First-principles data

formula & symmetry & system & theory & remark & volume [Å3/atom] & observed \\
\hline
Rh4Ni intermetallic & #166 & - & GGA-PBEsol & - & 13 & - \\
Sb1 Se2 & #205 & - & r2SCAN+D3(BJ) & - & 26 & - \\
Hg3Zn3Se4Te2 & Cm & -1.6% biaxial strain in the (100) plane & SG4 & - & 27 & - \\
RuCuAl4 & C2/m & - & GGA-PBEsol & - & 14 & - \\
Hf4FeGa & P4/mcc & - & r²SCAN & - & 19 & - \\
C6H12N2PdS4 & #2 & under 6 GPa & PET-OMat-S+D3(BJ) (machine-learned potential) & - & 9 & - \\
Sc3Cd2In intermetallic & #123 & - & PET-OMat-S (machine-learned potential) & - & 22 & - \\
A-type Lu2O3 & #164 & - & r²SCAN & - & 13 & Lu2O3 (I213): volume 14.02 Å³/atom (diffraction) \\
C18H22Al2O4Se2 & #2 & - & rVV10 & doubtful: the cell isn't fully relaxed & 11 & volume 11.39 Å³/atom (163 K, diffraction) \\
Zr3TaNb8 intermetallic & #160 & (10-10) biaxial strain, ε = -0.5% & GGA-PBEsol & - & 19 & - \\
Pd2B (palladium boride) & #58 & (001) biaxial strain, ε = +2.25% & r²SCAN & - & 13 & unstrained Pd2B (Pnnm): volume 12.47 Å³/atom (diffraction) \\
TiTaCr2C4 & R-3m & - & PET-OMat-S (machine-learned potential) & - & 10 & - \\
CrCoPt2 & P4/mmm & +3% biaxial strain in the (001) plane & GGA-PBEsol & doubtful & 14 & unstrained CrCoPt2 (P4/mmm): volume 13.66 Å³/atom (diffraction) \\
Y3CuO6 & P-1 & - & MACE-MPA-0 (machine-learned potential) & - & 13 & - \\
Ta3MoN2 & P3m1 & -1.5% biaxial strain in the (0001) plane & r²SCAN & - & 13 & - \\
Nb2 S3 Se3 Ta1 & #156 & - & rev-vdW-DF2 & - & 20 & - \\
Hf4Nb3C6 (hafnium niobium carbide) & #166 & - & r²SCAN & - & 14 & - \\
Ti3Pd4Si4 (titanium palladium silicide) & #71 & - & HSE & - & 15 & - \\
SnS2 & Fd-3m & - & GGA-PBEsol & - & 23 & - \\
BaTi2ZrO6 (barium titanium zirconium oxide) & #123 & - & r²SCAN & - & 12 & - \\
CoNi3Ge2 (cobalt nickel germanide) & #99 & (001) biaxial strain, ε = +1.6% & PET-OMat-S (machine-learned potential) & - & 13 & - \\
PbH3BrClF & Pnma & at 2 GPa & HSE06+D3(BJ) & - & 17 & - \\
RuCo3 intermetallic & #187 & - & rVV10 & - & 12 & - \\
S6 Te2 W3 Zr1 & #44 & - & r2SCAN+D3(BJ) & - & 21 & - \\
Cd7 Se1 Te7 Zn1 & #160 & - & r²SCAN & - & 34 & - \\
Cu1 La2 O1 P2 & #12 & (001) biaxial strain, ε = -1.5% & MACE-MPA-0 (machine-learned potential) & - & 20 & - \\
MgPd4Ag4 intermetallic & #139 & (110) biaxial strain, ε = +3% & GGA-PBEsol & - & 16 & - \\
S1 Se1 Te4 Zn6 & #8 & - & GGA-PBEsol & - & 26 & - \\
In4GeSb2Se & I-42m & - & PET-MAD-S 1.6 (machine-learned potential) & - & 32 & - \\
Bi2 C1 N2 O2 & #164 & (10-10) biaxial strain, ε = +2.4% & BEEF-vdW & - & 17 & - \\
Sr6TaO8 & Fm-3m & -1% biaxial strain in the (001) plane & r²SCAN & - & 17 & - \\
ZrV2Te4 (zirconium vanadium telluride) & #8 & - & MACE-MPA-0 (machine-learned potential) & - & 25 & - \\